Benchmark for CsAu3Ga2 (Pnma)

Volume: lab: 22.58 Å³/atom (293 K, diffraction) | calculated: r²SCAN 22.92 Å³/atom